Simulation summary

O₆Pb₂Zr in Pbcn / r2SCAN / E_f: -1.85 eV per atom
ErPt2Al3 in P6/mmm / r2SCAN (remark: 4f moments left out) / magnetic moment per atom: 0.00 Bohr magnetons per atom
F₂O₄TeY₄ in R3̄m, Hᵢ center / r2SCAN, against HSE06's band edges / formation energy of H_i⁺ at the VBM: 1.66 eV
AlB2-type B₂Ti in P6/mmm, aluminum dissolved at low concentration / r2SCAN / solution energy of Al on the B site: 3.08 eV / solution energy of Al on the B site at saturation: 3.67 eV / misfit volume of substitutional aluminum on the boron sublattice: 11.6 Å3
GaNi₂Pa in Fm3̄m / r2SCAN / crystallographic density Dx: 10.99 g/cm3 / energy relative to competing phases: 135 meV per atom / atomization energy per atom: 4.96 eV per atom / total DOS at the Fermi energy: 1.05 per eV per atom
SiO2 in I-42d / r2SCAN / volume per atom: 14.9 Å^3/atom; vs lab value: SiO2 (P3221): volume = 12.57 Å³/atom (diffraction)
Ni3Cu2Be4In in P4/nmm / r2SCAN / crystallographic density Dx: 6.82 g/cm3 / atomization energy per atom: 4.19 eV per atom / total DOS at the Fermi energy: 0.33 per eV per atom
EuFGa₃Nb₁₂O₃₅ in P1 / r2SCAN / crystallographic density Dx: 5.43 g/cm3 / energy relative to competing phases: 93 meV per atom / atomization energy per atom: 6.36 eV per atom
Bi3SbS6 in Pmc21 / HSE06 / calculated energy gap: 1.88 eV
C₂₆OW₂₇ in P6̄m2, spin polarisation off / r2SCAN / E_f: -0.22 eV per atom
C₂Li₂ in Immm / r2SCAN / vertical energy gap from the conduction band edge to the next band up: 3.25 eV / minimum VB1–VB2 splitting over states near the VBM: 0.81 eV / hole effective mass in the lightest direction: 0.94 m_0 / maximum eigenvalue of the hole effective-mass tensor: 6.17 m_0 / splitting between the spin-up and spin-down valence band maxima: 0.00 eV / separation ΔE between the top valence band and the next lower band at the hole band edge: 1.75 eV
RbTh2P3 in P-3m1, (01-13) surface / r2SCAN+rVV10 / surface formation energy: 0.78 J/m2